Simulation summary

CaSnTe2 (P4/mmm) was studied in SOGGA11, where its compression modulus equals 47 GPa.

Within M06-SX, LiYAuAl (F-43m) is found to have a calculated energy band gap of 0.4 eV.

ordered Ge0.125Si0.875 (Amm2) was studied in HSE, where its calculated smallest direct gap equals 1.258 eV.

Within r²SCAN, KNaTeBr6 (P312) (uniaxial [11-20] strain of +1%) is found to have an energy difference ΔE with respect to the unstrained lattice of 0.111 meV atom⁻¹ and a tension-positive uniaxial stress of 0.098 GPa.

SrThF6 (Fm-3m) was studied in WC, where its calculated energy band gap equals 7.1 eV.

Within vdW-DF3-opt2, Hf2WAu (P4/mmm) is found to have a compression modulus of 167 GPa.

Within HSE, Pt3RhCu2Al6 (I4mm) (+1% equibiaxial strain in (001)) is found to have a calculated energy band gap of 0.0 eV.

Within PBEsol+D3, ZnAl2Se3S (Cm) is found to have a calculated energy band gap of 2.0 eV.

rhombohedral Ba2BiSbO6 (-1% equibiaxial strain in (0001)) was studied in GGA-PBEsol, where its static relative permittivity equals 32.

Within HSE, Cs2KInCl6 (R-3) is found to have a calculated energy band gap of 5.1 eV.

Within GGA-PBEsol, Ga3AsBi2 (P3m1) is found to have a V/N of 29 Å³ per atom.

Within GGA-PBEsol, Y3PtAg2 (P4/mmm) is found to have a calculated energy band gap of 0.0 eV.

K2LiIrCl6 (I4/m) (at the lattice parameters of Rb2LiIrCl6) was studied in GGA-PBEsol, where its lowest optical-branch frequency at the BZ center (negative for an imaginary mode) equals -27.12 cm⁻¹.

WGa (Cmcm) was studied in LDA, where its N(E) within ~0.2 eV of EF equals 0.638 states/eV per atom and its mean Fermi speed equals 4.803 10⁵ m/s.

MgHg3SeTe3 (R3m) (+0.8% equibiaxial strain in (0001)) was studied in HSE, where its V/N equals 34 Å³ per atom.

TaCr2Mn (F-43m) (+1.2% equibiaxial strain in (111)) was studied in GGA-PBEsol, where its N(E) within ~0.2 eV of EF equals 0.681 states/eV per atom, its mean Fermi speed equals 2.371 10⁵ m/s, its energy difference ΔE with respect to the unstrained lattice equals 3.892 meV atom⁻¹ and its half-trace of the in-plane stress tensor (compression negative) equals 4.087 GPa.

Within GGA-PBEsol, SrNiTeO6 (P312) is found to have a Debye characteristic temperature from elastic data of 441.2 K.

Within r²SCAN, Ba2La4SO7 (R3m) (+1.5% biaxial strain in the (0001) plane) (remark: without LO-TO splitting) is found to have an ω_max(Γ) of 453 cm⁻¹.

Within GGA-PBEsol, Y2Zn2AsSbO2 (P4mm) (remark: doubtful) is found to have an orientation-averaged phonon thermal conductivity at 300 K of 3.126 W/mK, a κL,c(300 K) of 1.913 W/mK and an isotopically pure lattice thermal conductivity κ_pure at 300 K, averaged over x, y and z of 3.137 W/mK.

ZnLaYAl (F-43m) was studied in LDA, where its N(E) within ~0.2 eV of EF equals 0.915 states/eV per atom and its mean Fermi speed equals 2.684 10⁵ m/s.

Within r²SCAN, Y4CuZn (P4/mmm) is found to have a N(E) within ~0.2 eV of EF of 1.156 states/eV per atom.

MnPd2 (C2/m) was studied in BEEF-vdW (remark: not the ground state; doubtful: it includes the strain energy of another functional's geometry), where its ΔHf equals -0.3 eV per atom.

Within GGA-PBEsol, MnAg2AuS4 (I-42m) is found to have a net magnetization of 0.2 μ_B/atom.

Within r²SCAN, antiperovskite Sr3SnO (Pm-3m) (+1.2% biaxial strain in the (001) plane) is found to have a lowest optical-branch frequency at the BZ center (negative for an imaginary mode) of 79.63 cm⁻¹.

When MgWO4 (P2/c) is measured, the highest zone-centre phonon is 917 cm⁻¹ (Raman spectroscopy). wolframite-type MgWO4 (P2/c) was studied in r²SCAN (remark: without LO-TO splitting), where its ω_max(Γ) equals 921 cm⁻¹.

Within GGA-PBEsol, Ga2BiSbSe8 (Cmmm) is found to have a N(E) within ~0.4 eV of EF of 0.739 states/eV per atom.

Within PET-MAD-S 1.6 (machine-learned potential), KGaSe2 (I-42d) is found to have a Voigt–Reuss–Hill shear modulus of 9.97 GPa, a modulus of elasticity (Hill average) of 26.69 GPa, a single-crystal elastic constant C11 of 66.08 GPa, a single-crystal elastic constant C12 of 22.76 GPa, a single-crystal elastic constant C13 of 18.98 GPa and a single-crystal elastic constant C33 of 25.65 GPa.

Mg2AlTaO6 (Fm-3m) was studied in GGA-PBEsol, where its electron effective mass equals 0.31 mₑ.

Within r²SCAN, MnCo5Sb (P4/mmm) (remark: doubtful: it relaxed to a cell whose proportions differ from the given one's by over 8%) is found to have a ΔHf of 0.2 eV per atom.

titanium (Ti) (P6/mmm) was studied in GGA-PBEsol (remark: without LO-TO splitting), where its ω_max(Γ) equals 224 cm⁻¹.

Within GGA-PBEsol, cobalt distannide (CoSn2) (Fm-3m) (remark: without LO-TO splitting) is found to have an ω_max(Γ) of 184 cm⁻¹.

Within GGA-PBEsol, CoAlSi (P21/m) (under an applied pressure of 6 GPa) is found to have a N(E) within ~0.2 eV of EF of 0.475 states/eV per atom.